Computed values

ZrMgO3 (R-3) by a fit to the RPA's screening (on r2SCAN's bands) → range-separation parameter 1.43 Å⁻¹
ZnHgMg2S4 (I-42m) by r2SCAN → lattice thermal conductivity along the most conductive direction at 300 K (BTE, r2SCAN) 4.29 W m-1 K-1
KSnAs (P63mc) by r2SCAN → λ (r2SCAN, 0.05 holes/atom) 0.254, r2SCAN ωln for hole doping of 0.05 per atom 10.1 meV, r2SCAN-based critical temperature for superconductivity in anisotropic theory under p-type doping of 0.05 holes per atom 0.0 K, r2SCAN Tc for p-type doping of 0.05 holes per atom 0.0 K
1T-TiSe2 (P-3m1) by r2SCAN+D4 → volume 22.3 Å3/atom; vs lab value: volume 21.80 Å³/atom (diffraction)
ferroelectric TaLiO3 (R3c) by r2SCAN+rVV10 → heat of formation -2.98 eV atom⁻¹; vs lab value: formation enthalpy -1419.2 kJ/mol, or -2.9418 eV/atom (hexagonal, 298 K)
TaGa11La6O28 (C2) by r2SCAN → shear modulus μ 43 GPa, Young's modulus 116 GPa
KBiO2 (C2/c) by HSE06 with independent particles, at long wavelengths → long-wavelength birefringence in the independent-particle approximation with HSE06 bands 0.150, HSE06 independent-particle refractive index in the long-wavelength limit 1.97
VMgCuO4 (Cmcm) by r2SCAN+U with the gap of HSE06, with independent particles → k_film(365 nm) 0.62, optical constant n of the film at a wavelength of 365 nm 2.62
Al3ScLa2 (R-3m) by r2SCAN → magnetic moment 0.00 μB per atom
AuSn3Se2 (I4/mmm) by r2SCAN+rVV10 → D_calc 7.97 g/cm³, energy above the lowest-energy combination of other phases 44 meV/atom, cohesion energy 3.59 eV atom⁻¹, DOS at the Fermi level 0.27 per eV per atom
Zr3GeO8 (I-42m) by HSE06, with r2SCAN's spin-orbit correction → calculated photodiode band gap 5.77 eV
SnCdTl2Te4 (I-42m) by HSE06 → calculated direct band gap 1.10 eV